| Formula | Space group | Case | Theory | Remark | Result | experimental value |
|---|---|---|---|---|---|---|
| CsRbTl<sub>2</sub>Hg<sub>2</sub>S<sub>4</sub> | No. 3 | biaxially strained by +0.5% in the (001) plane | r2SCAN | - | volume 35.3 Å³/atom | - |
| Ta<sub>2</sub>Ti<sub>2</sub>CN | No. 164 | - | HSE06 | - | calculated band gap 0.00 eV | - |
| Y<sub>2</sub>In<sub>3</sub>Ga<sub>3</sub>N<sub>8</sub> | No. 156 | - | r2SCAN | - | energy of formation -0.59 eV/atom | - |
| RuSn<sub>2</sub> | No. 140 | biaxially strained by +2% in the (110) plane | LDA | - | density of states within about 0.2 eV of the Fermi level 0.620 states/eV per atom; energy relative to the unstrained cell 11.56 meV/atom; mean in-plane stress, positive in tension 4.659 GPa | - |
| NaPt<sub>2</sub>Se<sub>3</sub> | No. 166 | - | PET-OMAD-S (machine-learned potential) | without LO-TO splitting | top optical phonon 229 cm-1 | - |
| RbTaF<sub>6</sub> | No. 225 | uniaxial [001] strain of +2% | SG4 | without LO-TO splitting | top optical phonon 679 cm-1 | - |
| Mg<sub>2</sub>ZnCdPt<sub>2</sub>O<sub>8</sub> | No. 44 | uniaxial [010] strain of +0.5% | r2SCAN | - | longest distance from Mg to its first shell of neighbours 2.137 Å; mean transverse strain -0.180 % | - |
| Mg2CdZnSe4 | P-4m2 | -2% biaxial strain in the (110) plane | MACE-MPA-0 (machine-learned potential) | - | energy relative to the unstrained cell 3.417 meV/atom; mean in-plane stress, positive in tension -1.029 GPa | - |
| SrGaSi | P-6m2 | - | r2SCAN | - | density of states within about 0.2 eV of the Fermi level 0.334 states/eV per atom; mean Fermi velocity 6.530 10⁵ m/s; Drude plasma energy (mean over directions) 4.108 eV; Drude plasma energy (in the basal plane) 4.549 eV; Drude plasma energy (along c) 3.040 eV; resistivity times mean free path, ρλ (mean over directions) 20.35 10⁻¹⁶ Ω m² | - |
| beta-GaS | - | - | GW (G0W0@r2SCAN) | - | calculated band gap 2.73 eV | band gap 2.53 eV (beta polytype, hexagonal, 300 K, photomodulated reflectance) |
| Hf4N | Cmmm | - | r2SCAN | - | volume 18.5 Å³/atom | - |
| Sc<sub>6</sub>CuAuIn<sub>4</sub> | No. 139 | - | vdW-DF3-opt2 | - | density of states within about 0.4 eV of the Fermi level 0.862 states/eV per atom | - |